First-principles data

compound; space group; system; functional; remark; result; measured
wurtzite MgTe; -; at 2 GPa; DFT-r2SCAN; -; volume 32.2 Å³ per atom; MgTe (P63mc) at ambient pressure: volume 33.00 Å³/atom (diffraction)
Ga3InP3As; Amm2, no. 38; -; DFT-r2SCAN; -; volume 22.2 Å³ per atom; -
Zn2SnMgTe4; I-4, no. 82; -; HSE12+SOC; -; calculated electronic band gap 1.31 eV; -
VMg3O4; Cmmm, no. 65; -; PBEsol+U; not the ground state; largest local magnetic moment (spin contribution) 2.669 Bohr magnetons; -